First-principles data

Q: What does r²SCAN+rVV10 give for MnFe2Co4Ni5 (Pmmm, No. 47) (under an applied pressure of 12 GPa) (remark: doubtful)?
A: The volume per atom is 10.3 Å3/atom.

Task: estimate the PBEsol result for Sc2InGaO6 (R3, No. 146) ((0001) in-plane biaxial strain of -2.25%).
Answer: volume per atom 11.1 Å3/atom

Task: estimate the PBE+U result for Ho8Gd4Co5Bi (Immm, No. 71).
Answer: volume per atom 24.7 Å3/atom

Q: What does PBE give for PtNi3In4 (R3, No. 146)?
A: The volume per atom is 16.8 Å3/atom.

Task: estimate the rev-vdW-DF2 result for Zr2S3Se (P3m1, No. 156).
Answer: volume per atom 23.4 Å3/atom

Task: estimate the MACE-MPA-0 (machine-learned potential) result for YGaO3 (R-3) (R-3 order with 71% unlike pairs).
Answer: volume per atom 12.4 Å3/atom

Q: What does PET-OMAD-S (machine-learned potential) give for CaCu5-type SrCu5 ((0001) in-plane biaxial strain of -2%)?
A: The volume per atom is 14.9 Å3/atom.
In experiments on unstrained SrCu5 (P6/mmm), the volume is 16.21 Å³/atom (diffraction).

Q: What does PBEsol give for Li3NbS4 (P-43m, No. 215)?
A: The volume per atom is 27.2 Å3/atom.

Q: What does rigid-ion Morse (force field) give for MgZnO2 (Pmn21, No. 31) (-0.8% axial strain in the [001] direction)?
A: The volume per atom is 11.8 Å3/atom.

Q: What does PBE give for Nb3Sn (Pm-3m)?
A: The volume per atom is 18.8 Å3/atom.
In the lab, Nb3Sn (Pm-3n) shows a volume of 18.64 Å³/atom (diffraction).

Q: What does PBE+D3(BJ) give for CdI2-type MgBr2?
A: The volume per atom is 26.4 Å3/atom.

Task: estimate the MACE-MPA-0 (machine-learned potential) result for YBiO4 (I41/amd, No. 141).
Answer: volume per atom 16.2 Å3/atom

Q: What does PBE+D3 give for Al4Te2SeS (P3m1, No. 156)?
A: The volume per atom is 27.4 Å3/atom.

Q: What does vdW-DF give for ZrWSe3Te (P3m1, No. 156)?
A: The volume per atom is 27.1 Å3/atom.

Task: estimate the rVV10 result for GaB3N2P2 (Pmm2, No. 25).
Answer: volume per atom 14.0 Å3/atom

Q: What does MACE-MPA-0 (machine-learned potential) give for HfMoSi (Pnma, No. 62)?
A: The volume per atom is 16.5 Å3/atom.

Q: What does r²SCAN+D3(BJ) give for Ga3PSb2 (P3m1) (at 1.5 GPa)?
A: The volume per atom is 24.9 Å3/atom.

Task: estimate the PBE result for CoWP (Pnma, No. 62) ((001) in-plane biaxial strain of +3%).
Answer: volume per atom 12.7 Å3/atom

Q: What does PBEsol give for YMn3Nb3Ge6 (P6mm)?
A: The volume per atom is 16.1 Å3/atom.

Q: What does PET-OMat-S (machine-learned potential) give for AgPd (P3m1, No. 156) ((11-20) in-plane biaxial strain of +1.2%)?
A: The volume per atom is 16.6 Å3/atom.

Q: What does MACE-MPA-0+D3(BJ) (machine-learned potential) give for HgTiO2Cl2 (Pmm2)?
A: The volume per atom is 18.8 Å3/atom.

Task: estimate the PBEsol result for Pd2LiBi (Fm-3m).
Answer: volume per atom 16.8 Å3/atom

Q: What does PBEsol give for NiAl7 (P-6m2, No. 187)?
A: The volume per atom is 15.3 Å3/atom.

Q: What does PBE give for PbSi5Ge6 (P3m1, No. 156)?
A: The volume per atom is 23.6 Å3/atom.